Computed values

According to Stillinger-Weber (force field), a 2D sheet of W2MoS3Se3 (biaxial in-plane strain ε = +3%) has an elastic strain energy of 22.37 meV/atom and a mean in-plane stress (σ_xx + σ_yy)/2 (negative in compression) of 3.752 N/m.

According to PW91, Ta2O5 [Cmmm] has a calculated smallest direct gap of 2.723 eV. In experiments on Ta2O5 (Amm2), the band gap is 4.0 eV (powder, diffuse reflectance).

At the GGA-PBEsol level, fcc Cu shows a ρ_calc of 9.308 g/cm3, a mean NN distance of 2.522 Å, an a-axis lattice constant of 3.566 Å and a ⟨d_NN⟩ (Cu site, 12-fold coordination) of 2.522 Å. Measurements on it find a density of 8890 kg/m³ (fcc) and a = 3.6 Å (fcc, 293 K).

At the PET-OMat-S (machine-learned potential) level, InBNAs [R3m] (remark: without LO-TO splitting) shows a highest-frequency Γ mode without LO–TO splitting of 921 cm-1.

At the RPBE level, LaMn2Si2 [I4/mmm] shows a magnetic moment of 0.8 μ_B/atom. As measured, LaMn2Si2 (I4/mmm) has a net moment of 0.688 μB/atom (give or take 0.08, the ferromagnetic component of a canted order, at 3 K, by neutron diffraction, on a powder).

At the GGA-PBEsol level, InGaAsSb [Pmm2] shows a softest optical mode frequency at q = 0 (negative if unstable) of 45.64 cm-1.

At the GGA-PBEsol level, a 2D sheet of MoSSe (ΔL/L_0 = +1.5% along the in-plane direction orthogonal to a shortest lattice vector, other dimensions clamped) (remark: doubtful) shows an EA of 4.5 eV.

According to WC, a sheet of WS2 (+2% biaxial strain in its plane) has a calculated smallest direct gap of 1.650 eV.

According to MACE-MPA-0 (machine-learned potential), Sc2InGaO6 [R3] (-2% (11-20) biaxial strain) has an atomic volume of 12 Å3/atom.

According to MACE-MPA-0 (machine-learned potential), BaCaTi2O6 [Pmm2] (remark: doubtful: it relaxed to a cell whose proportions differ from the given one's by over 8%) has an atomic volume of 13 Å3/atom.

At the MACE-MPA-0+D3(BJ) (machine-learned potential) level, Mg2AsCl [P3m1] (+2.4% (0001) biaxial strain) shows an atomic volume of 24 Å3/atom.

At the GGA-PBEsol level, BaMnSb2 [I4/mmm] shows a formation enthalpy of -0.5 eV atom⁻¹.

At the GGA-PBE level, Sr2TiPbO6 [P4/mmm] shows an electron effective mass m* of 0.22 m0.

According to PET-MAD-S 1.6 (machine-learned potential), Sr2Cu2SiGe [Pmm2] (+1% (001) biaxial strain) has an elastic strain energy of 1.312 meV/atom and an average of the two in-plane principal stresses (tension taken as positive) of 0.905 GPa.

At the r2SCAN meta-GGA level, AgCuAl3 [Cm] (uniaxial strain ∥ [100]: +2.4%) shows an atomic volume of 15 Å3/atom.

According to GGA-PBEsol, In3PAsSb [Imm2] has a formation enthalpy of -0.1 eV atom⁻¹.